Compound & Symmetry & System & Theory & Remark & Result & lab value \\
\hline
Ti$_{5}$As$_{2}$ & P2$_{1}$/m & - & r2SCAN+rVV10 & - & cell volume per atom 16.1 Å3/atom & - \\
Co$_{4}$CuC$_{4}$ & P$\bar{3}$m1 & - & r2SCAN meta-GGA & the magnetic order is undecided & largest atomic magnetic moment 0.75 Bohr magnetons; μ$_{0M}$ 0.00 T; magnitude of the spin polarization at the Fermi level 0.00 %; energy of the lowest non-ferromagnetic order relative to the ferromagnetic state -1 meV per magnetic atom & - \\
BaCaY2S5 & P21/m & - & r2SCAN meta-GGA & - & total magnetic moment per atom 0.00 μB per atom & - \\
Sb$_{2}$B$_{3}$N$_{3}$TeI & R32 & - & r2SCAN+rVV10 & - & bulk modulus 51 GPa & - \\
Ti$_{2}$RuO$_{6}$ & Pmn2$_{1}$ & - & r2SCANh & - & total magnetic moment per atom 0.00 μB per atom & - \\
LuSbO$_{4}$ & C2/m & non-spin-polarized & r2SCAN meta-GGA & - & cell volume per atom 12.5 Å3/atom & - \\
Ca$_{3}$Y$_{3}$Ni$_{4}$Al$_{6}$O$_{24}$ & R$\bar{3}$c & - & r2SCAN meta-GGA & - & density 4.47 g/cm3; decomposition energy ΔE$_{d}$ (compound minus competing phases) 64 meV per atom; cohesive energy 5.90 eV/atom & - \\
YNiTiS$_{5}$ & P3 & - & r2SCAN+rVV10 & - & ΔH$_{f}$ -1.40 eV/atom & - \\
Cd$_{3}$InCr$_{8}$AsSe$_{3}$S$_{12}$ & Pm & - & r2SCAN meta-GGA & - & cell volume per atom 20.2 Å3/atom & - \\
LaRuSiO$_{5}$ & C2/c & - & HSE06 hybrid DFT & - & cell volume per atom 12.3 Å3/atom & - \\
Ta$_{2}$NbNiP$_{2}$S$_{2}$ & R3m & - & DFT (PBEsol) & - & cell volume per atom 15.0 Å3/atom & - \\
Mn2GeAs & P-6m2 & - & r2SCAN meta-GGA & - & modulus of rigidity (G) 51 GPa; modulus of elasticity 123 GPa & - \\
Co$_{2}$RhSb$_{3}$ & P6$_{3}$/mcm & - & r2SCAN+rVV10 & - & largest atomic magnetic moment 0.57 Bohr magnetons; μ$_{0M}$ 0.00 T; magnitude of the spin polarization at the Fermi level 0.00 %; energy of the lowest non-ferromagnetic order relative to the ferromagnetic state -47 meV per magnetic atom & - \\
ZrO2 & I4/m & - & HSE06 hybrid DFT & - & computed E$_{g}$ (direct) 5.89 eV; computed band-gap energy (incl. SOC) 5.85 eV & ZrO2 (monoclinic, P21/c): smallest direct gap 5.3 eV (electron energy loss spectroscopy); ZrO2 (phase not stated): band gap 5.7 eV (approximate) \\
LiScAuAl & F$\bar{4}$3m & - & r2SCAN meta-GGA & - & total magnetic moment per atom 0.00 μB per atom & - \\
Nb$_{2}$Mn & I4/mmm & - & anisotropic Eliashberg theory in r2SCAN & - & anisotropic Eliashberg T$_{c}$ (r2SCAN) 0.0 K & - \\